Calculated properties

DFT (PBEsol) gives half-Heusler ZrNiSn (F-43m) (remark: doubtful) a volume per atom of 19 Å³ per atom. Measurements on it find a volume of 19.04 Å³/atom (diffraction).
PW91 predicts that hcp Zn (P63/mmc) has a volume per atom of 14 Å³ per atom. In the lab, Zn (P63/mmc) shows a volume of 15.21 Å³/atom (diffraction).
GFN1-xTB (tight binding) predicts that CuAu-ordered GaAlAs2 (P-4m2) has a volume per atom of 23 Å³ per atom.
WC gives AlB2-type TiB2 (P6/mmm) (-3% biaxial strain in the (0001) plane) a volume per atom of 8 Å³ per atom. Measurements on unstrained TiB2 (P6/mmm) find a volume of 8.59 Å³/atom (diffraction).